Calculated properties

WNbS₄ (Cm), -1.2% equibiaxial strain in (100); GFN1-xTB (tight binding); volume 16.0 Å³/atom
ω-Nb (P6/mmm); GFN1-xTB (tight binding); volume 19.8 Å³/atom; vs experiment: Nb (Im-3m): volume = 17.98 Å³/atom (diffraction)
NbVO₅ (Pm), -0.8% equibiaxial strain in (001); PET-OMat-S+D3(BJ) (machine-learned potential); volume 12.4 Å³/atom
Ti₂LaCaO₆ (Fm3̄m); PBE+U+SOC; volume 12.1 Å³/atom
Cd4Se3Te (P3m1), -1.5% uniaxial strain along [0001]; PET-OMat-S+D3(BJ) (machine-learned potential); volume 30.0 Å³/atom
In3AlN4 (Pm), +3% biaxial strain in the (001) plane; r²SCAN; volume 14.7 Å³/atom
Ga₂La (P6/mmm), -0.5% equibiaxial strain in (0001); PET-OMat-S (machine-learned potential); volume 24.0 Å³/atom; vs experiment: unstrained Ga2La (P6/mmm): volume = 23.72 Å³/atom (293 K, diffraction)
zinc-blende GaN (F4̄3m), under 4 GPa; CHGNet 0.3.0 (machine-learned potential); volume 11.5 Å³/atom; vs experiment: GaN (P63mc) at ambient pressure: volume = 11.52 Å³/atom (diffraction)
CuLiSi₂ (Cmcm); DFT-LDA; volume 14.5 Å³/atom
La3ReO8 (Cmcm); GGA-PBEsol; volume 13.8 Å³/atom; vs experiment: La3ReO8 (P21/m): volume = 13.90 Å³/atom (diffraction)
NaCl-type BaSe, under 1 GPa; GGA-PBEsol; volume 34.3 Å³/atom; vs experiment: BaSe (Fm-3m) at ambient pressure: volume = 35.94 Å³/atom (diffraction)
Sb₁₀Te₃ (R3̄m), -1.5% equibiaxial strain in (0001); PET-OMat-S (machine-learned potential); volume 32.6 Å³/atom; vs experiment: unstrained Sb10Te3 (R-3m): volume = 30.84 Å³/atom (293 K, diffraction)
VKRb₂F₆ (Fm3̄m); GGA-PBEsol; volume 17.2 Å³/atom; vs experiment: volume = 17.36 Å³/atom (diffraction)
PdPtGe₂ (Pmn2₁), -1% [100] uniaxial strain; SevenNet-0 (machine-learned potential); volume 16.7 Å³/atom
GaB₃As₃Sb (Pmm2); GGA-PBEsol; volume 16.8 Å³/atom
Pt (Fm3̄m); revTPSS; volume 15.0 Å³/atom; vs experiment: volume = 15.09 Å³/atom (diffraction)
zinc-blende ZnS (F-43m), +0.5% biaxial strain in the (111) plane; MS2; volume 19.7 Å³/atom; vs experiment: unstrained ZnS (F-43m): volume = 19.78 Å³/atom (diffraction)
WTiO4 (Cmmm); GGA-PBEsol; volume 10.8 Å³/atom
Sn (Imma); r²SCAN; volume 27.6 Å³/atom; vs experiment: Sn (I41/amd): volume = 27.06 Å³/atom (298 K, diffraction)
Hg₂SeTe (R3m); Stillinger-Weber (force field); volume 30.8 Å³/atom
Mg₇SiN₆ (Ibam); MACE-MPA-0+D3(BJ) (machine-learned potential); volume 11.1 Å³/atom
ZnCdCo₂O₄ (Cm); GGA-PBE (remark: not the ground state); volume 13.1 Å³/atom
Gd2SiMoO8 (I-4), -1.5% biaxial strain in the (001) plane; CHGNet 0.3.0 (machine-learned potential); volume 12.2 Å³/atom
Ba₃B₂As₄ (P2₁2₁2₁); GGA-PBEsol; volume 30.2 Å³/atom
cubic TiBaO₃ (Pm3̄m); DFT-LDA; volume 12.3 Å³/atom; vs experiment: volume = 12.89 Å³/atom (diffraction)
FeLi₂O₂ (P3̄m1); CHGNet 0.3.0 (machine-learned potential); volume 9.2 Å³/atom
cubic VC; GGA-PBE; volume 9.1 Å³/atom; vs experiment: volume = 9.14 Å³/atom (diffraction)
HfMnO₂Br₂ (Cmm2); rev-vdW-DF2; volume 20.3 Å³/atom
Co₆MgGe₃Si₃ (P6̄m2), -2.4% equibiaxial strain in (0001); PET-OMat-S (machine-learned potential); volume 12.1 Å³/atom
MnAg₂N₂ (P3̄m1); AM05; volume 11.5 Å³/atom
Sn₂SiGeSe₈ (P1̄), under 4 GPa; GGA-PBEsol; volume 22.4 Å³/atom
HfVSi₂ (Pmmm); DFT-LDA; volume 14.5 Å³/atom